Calculated properties

Cl2 Ni1 [P63mc] by hybrid DFT (HSE06) → computed largest spacing between adjacent energy levels near the Fermi level 4.123 eV, computed energy separation between the highest filled and lowest empty states 4.123 eV, largest single-site spin moment (m_max) 1.631 μB [measured: Cl2 Ni1 (R-3m): ordered moment 2.11 μB (for Ni); Cl2 Ni1 (phase not stated): band gap 4.7 eV (charge-transfer gap)]